DFT results

[DFT-LDA] rhombohedral HgSrO2 in #166: calculated lowest direct bandgap = 2.991 eV
[GGA-PBEsol] epsilon-TiH2 in I4/mmm, +3.38% shear strain between [001] and [110]: mean nearest-neighbour (NN) spacing = 1.889 Å, smallest first-neighbour distance of titanium = 1.889 Å, maximum first-shell bond length around titanium = 1.903 Å
[DFT-LDA] TiGa2 in P6/mmm: magnetic moment = 0.00 μB per atom
[GGA-PBEsol] tetragonal AlCuAgNb in #99: V/N = 15.0 Å³ per atom
[GGA-PBEsol] rhombohedral ZnMgSe2 in #166, -1.2% uniaxial strain parallel to [0001]: B_0 = 75 GPa
[DFT-LDA] α-NiS, -2.4% strain along the [1-100] axis, no transverse cell relaxation: density of states within about 0.2 eV of the Fermi energy = 0.574 states/eV per atom, strain-induced change in total energy = 5.590 meV atom⁻¹, uniaxial stress (tension positive) = -5.776 GPa
[GGA-PBE] Zr in Fm-3m: V/N = 23.2 Å³ per atom [expt.: Zr (Im-3m): volume 23.72 Å³/atom (diffraction)]
[revPBE] zincblende BP, -3% strain along the [111] axis, no transverse cell relaxation: strain-induced change in total energy = 14.13 meV atom⁻¹, uniaxial stress (tension positive) = -13.11 GPa